Computed values

formula  space group  system  theory  remark  result  lab value
tetragonal LiAuO  I4/mmm, no. 139  -  DFT-PBE  doubtful; without LO-TO splitting  highest Γ-point phonon frequency 533 cm-1  -
rhombohedral antimony triiodide  -  -  PET-MAD-S 1.6+D3(BJ) (machine-learned potential)  -  volume per atom 40.8 Å³/atom  volume = 42.20 Å³/atom (diffraction)
hexagonal Ca$_{7}$La  P$\bar{6}$m2, no. 187  (0001) plane strained biaxially by -1%  SevenNet-0 (machine-learned potential)  -  strain energy E$_{s}$ 0.882 meV per atom; average in-plane stress (σ$_{xx}$ + σ$_{yy}$)/2 (tensile > 0) -0.341 GPa  -
rhombohedral zinc germanium nitride  R3m, no. 160  -  PET-MAD-S 1.6+D3(BJ) (machine-learned potential)  -  volume per atom 11.4 Å³/atom  ZnGeN2 (Pna21): volume = 11.40 Å³/atom (diffraction)
rhombohedral LaBi$_{2}$FeO$_{6}$  R3, no. 146  -  PBE0  -  magnetic moment per atom 0.50 μB per atom  -
brucite-type H$_{2}$FeO$_{2}$  -  -  r2SCAN+rVV10  -  computed energy band gap 0.80 eV  -
hexagonal GaGe  P6$_{3}$mc, no. 186  in the unit cell of SnGe  rVV10  doubtful  mean Fermi speed 4.334 10⁵ m/s  -
monoclinic Ta$_{3}$Mo$_{2}$CrN$_{6}$  C2/m, no. 12  (001) plane strained biaxially by -0.75%  PET-OMat-S (machine-learned potential)  -  strain energy E$_{s}$ 1.879 meV per atom; average in-plane stress (σ$_{xx}$ + σ$_{yy}$)/2 (tensile > 0) -3.988 GPa  -
alpha-quartz GeO2  P3221  -1.5% uniaxial strain along [1-100]  WC  -  volume per atom 13.2 Å³/atom  unstrained GeO2 (P3221): volume = 13.53 Å³/atom (diffraction)
rhombohedral SnSi$_{7}$C$_{8}$  R3m, no. 160  -  GFN1-xTB (tight binding)  -  volume per atom 11.5 Å³/atom  -
cubic Sc$_{6}$InSnC$_{2}$  Fm$\bar{3}$m, no. 225  +1% uniaxial deformation along [110]  DFT-PBE  -  volume per atom 18.8 Å³/atom  -
orthorhombic TaNbAsP  Imm2, no. 44  -  SCAN  -  near-Fermi-level density of states (DOS, window half-width ≈ 0.2 eV) 0.142 states/eV per atom  -
h-ScN  P63/mmc  started as wurtzite  DFT-PBE  -  density 3.604 g/cm3; avg. NN distance r$_{NN}$ 2.154 Å; cell length a 3.731 Å; c lattice constant 4.507 Å; shortest distance between scandium and a neighbouring atom 2.154 Å  ScN (Fm-3m): density = 4.2 g/cm³
trigonal Cu$_{4}$S$_{3}$Se  P3m1, no. 156  -  MACE-MPA-0 (machine-learned potential)  without LO-TO splitting  highest Γ-point phonon frequency 298 cm-1  -
rhombohedral InAlO$_{3}$  R3c, no. 161  -  MACE-MPA-0 (machine-learned potential)  without LO-TO splitting  highest Γ-point phonon frequency 650 cm-1  -
wurtzite SiGe  P6$_{3}$mc, no. 186  +1.2% uniaxial deformation along [11$\bar{2}$0]  DFT-r2SCAN  -  volume per atom 21.6 Å³/atom  -
ThCr2Si2-type LaPd$_{2}$As$_{2}$  -  (001) plane strained biaxially by -2%  PET-OMAD-S (machine-learned potential)  without LO-TO splitting  highest Γ-point phonon frequency 229 cm-1  -
TlInNP  R3m  at 6 GPa  DFT-PBEsol  -  volume per atom 19.6 Å³/atom  -
trigonal GeBi$_{3}$SbTe$_{7}$  P3m1, no. 156  P = 1 GPa  DFT (LDA)  -  hole conductivity effective mass (directional harmonic mean) 0.051 m_0  -
trigonal In$_{3}$GaTe$_{2}$S$_{2}$  P3m1, no. 156  (0001) plane strained biaxially by -0.75%  PET-MAD-S 1.6+D3(BJ) (machine-learned potential)  -  volume per atom 29.1 Å³/atom  -
hexagonal NaZnCO$_{3}$F  P$\bar{6}$m2, no. 187  P = 2 GPa  vdW-DF-cx  -  m$_{e}$* 0.43 m_0  -
B6Eu2O12Zn  R-3  -  PBE+U  -  cell length a 6.978 Å; c lattice constant 16.74 Å  -
Co  Fm-3m  -  DFT-PBE  -  density 8.915 g/cm3; avg. NN distance r$_{NN}$ 2.495 Å; cell length a 3.528 Å; mean distance d$_{avg}$ of the 12 nearest atoms from the Co site 2.495 Å  density = 8.8 g/cm³ (fcc, 298 K), a = 3.55 Å (fcc (β), 293 K)
marcasite-type iron diphosphide  Pnnm, no. 58  (001) plane strained biaxially by +1.5%  MACE-MPA-0 (machine-learned potential)  -  volume per atom 12.8 Å³/atom  -